- MgZn2Te3 (space group Imm2): PET-OMAD-S (machine-learned potential) mean atomic volume 30 Å3/atom
- NaAg3HfS4 (space group P-43m): r2SCAN mean atomic volume 25 Å3/atom
- Tl3Cd2Cl7 (space group I4/mmm): vdW-DF2 mean atomic volume 32 Å3/atom
- FrRb2TaO4 (space group I-42m), +2% biaxial strain in the (001) plane: PET-MAD-S 1.6 (machine-learned potential) mean atomic volume 24 Å3/atom
- CoLi7 (space group I4/mmm): MACE-MPA-0 (machine-learned potential) mean atomic volume 17 Å3/atom
- HfGe2 (space group Cmcm), +0.75% biaxial strain in the (001) plane: HISS mean atomic volume 18 Å3/atom [experiment: unstrained HfGe2 (Cmcm): volume 18.03 Å³/atom (diffraction)]
- Ga6Se5S (space group P3m1), +0.8% uniaxial strain along [1-100]: PET-OMAD-S+D3(BJ) (machine-learned potential) mean atomic volume 22 Å3/atom
- chalcopyrite AgAlTe2, -0.8% biaxial strain in the (110) plane: r2SCAN mean atomic volume 30 Å3/atom [experiment: unstrained AgAlTe2 (I-42d): volume 29.31 Å³/atom (diffraction)]